GdNiP2 [No. 129]
functional: r2SCAN
electronic density of states near the Fermi level (within about 0.2 eV): 0.599 states/eV per atom
spin polarization ratio near the Fermi energy: -22.32 %
maximum spin magnetic moment on a single atom: 6.811 μB

Nb4W2CoCu [No. 166]
functional: PBEsol+DMFT
calculated bandgap: 0.0 eV

Fe6PtPd [No. 225], +0.5% uniaxial strain along [001]
functional: WC
V/N: 12 Å^3/atom

ordered ZnSiP1.5Sb0.5 [No. 5]
functional: HSEsol
calculated direct gap Eg,dir: 1.457 eV
hole effective mass (harmonic mean over directions): 0.241 m_e

Rb3SbSeTe3 [No. 160]
functional: HSE06
V/N: 43 Å^3/atom

Y2CoNi4Si3 [No. 115]
functional: PET-OMat-S (machine-learned potential)
V/N: 15 Å^3/atom

ZrSnS2Se2 [No. 156], +2.4% biaxial strain in the (0001) plane, other dimensions held
functional: HSE06@PBE
calculated bandgap: 1.5 eV

Cr4ZrSe8 [No. 164], +0.75% biaxial strain in the (0001) plane
functional: PBEsol
perpendicular strain ε⊥ along the (0001) normal: -0.577 %

Fe2S3N [No. 6]
functional: PBEsol
net magnetic moment μ: 0.1 Bohr magnetons per atom

Sn2Si5C [No. 82], +3.6% biaxial strain in the (001) plane, other dimensions held
functional: HSE06
calculated direct gap Eg,dir: 0.757 eV

ordered Cd0.5Hg0.5S [No. 11]
functional: r²SCAN+rVV10
hole effective mass (harmonic mean over directions): 0.320 m_e

Y3NbO7 [No. 63], +2.4% biaxial strain in the (001) plane, other dimensions held
functional: HSE06
avg. NN distance rNN: 2.101 Å
minimum first-shell distance around Nb: 1.934 Å
largest Nb–ligand distance in the first coordination shell: 1.990 Å

Hf2FeN [No. 166]
functional: mBEEF
electronic density of states near the Fermi level (within about 0.2 eV): 0.475 states/eV per atom
average electron speed at the Fermi level: 3.227 10⁵ m/s
spin polarization ratio near the Fermi energy: 35.09 %
maximum spin magnetic moment on a single atom: 2.002 μB

Ta2Ag9Ni [No. 139], I4/mmm order with 56% unlike pairs
functional: PBEsol
V/N: 16 Å^3/atom

Zn2AlPN4 [No. 82]
functional: RS-DDH
calculated direct gap Eg,dir: 5.255 eV

MnBSi [P21/m]
functional: PBEsol
enthalpy of formation: -0.4 eV/atom

C4H6Cl10Si4 [No. 2], at 4 GPa
functional: PET-OMAD-S+D3(BJ) (machine-learned potential)
minimum optical phonon frequency ω_min at the Γ point (imaginary modes negative): 79.18 cm^-1

Sc5Sb4Se [No. 87], +1.5% uniaxial strain along [100]
functional: r2SCAN
V/N: 25 Å^3/atom

FeCu2Al4 [No. 139]
functional: MACE-MPA-0 (machine-learned potential)
remark: without LO-TO splitting
highest-frequency Γ mode without LO–TO splitting: 327 cm^-1

WPt2Co [No. 63]
functional: PBEsol
volumetric mass density: 18.97 g/cc
avg. NN distance rNN: 2.629 Å
cell length a: 5.337 Å
length of lattice vector b: 9.468 Å
c: 4.386 Å
⟨d⟩ from the Pt site to its 12 NNs: 2.706 Å

IrRu4Ni3 [No. 10]
functional: MACE-MPA-0 (machine-learned potential)
Hill-averaged shear modulus GH: 140.3 GPa
Young's modulus E in the Hill approximation: 358.8 GPa
νH: 0.279
vL (polycrystal): 6.095 km s⁻¹
shear sound speed (polycrystalline): 3.376 km s⁻¹
θD from elastic constants: 475.8 K

K2Te5 [No. 12]
functional: r2SCAN
average electron effective mass: 0.16 m_e

TaPtTe5 [Cmcm], -3% biaxial strain in the (010) plane
functional: rev-vdW-DF2
electronic density of states near the Fermi level (within about 0.4 eV): 0.307 states/eV per atom
total energy per atom referenced to zero strain: 24.24 meV atom⁻¹
mean in-plane stress (negative in compression): -4.688 GPa

ReNiSn [No. 215], at 15 GPa
functional: r2SCAN
reflectance (589 nm): 55.30 %
RI at 589 nm: 3.900
imaginary part of the refractive index at 589 nm: 3.300
RI at 193 nm: 1.732
imaginary part of the refractive index at 193 nm: 2.402

WSe2 [No. 187], at 2 GPa
functional: MS-PBEl
calculated direct gap Eg,dir: 1.569 eV
experiment: WSe2 (2H, P63/mmc) at ambient pressure: smallest direct gap = 1.73 eV

USSe [No. 62], +1.5% uniaxial strain along [100], other dimensions held
functional: HSE06
remark: doubtful
calculated bandgap: 0.3 eV

Mg2HfGeO6 [R3], +2.4% uniaxial strain along [0001]
functional: WC
average electron effective mass: 0.43 m_e

CdZn6Te7 [No. 160]
functional: MACE-MPA-0 (machine-learned potential)
enthalpy of formation: -0.5 eV/atom

cotunnite-type CaH2
functional: PBEsol
Hill-averaged shear modulus GH: 35.02 GPa
Young's modulus E in the Hill approximation: 85.23 GPa
νH: 0.217
vL (polycrystal): 6.892 km s⁻¹
shear sound speed (polycrystalline): 4.143 km s⁻¹

15R-ZnS, +0.75% uniaxial strain along [0001]
functional: vdW-DF-C09
average electron effective mass: 0.16 m_e
experiment: unstrained ZnS (F-43m): electron mass = 0.2 m_e (infrared cyclotron resonance in pulsed fields)

In3Sn [P63/mmc]
functional: SCAN+rVV10
remark: doubtful
electronic density of states near the Fermi level (within about 0.2 eV): 0.448 states/eV per atom

Sr3Ca3Sn10 [C2]
functional: PBEsol
enthalpy of formation: -0.6 eV/atom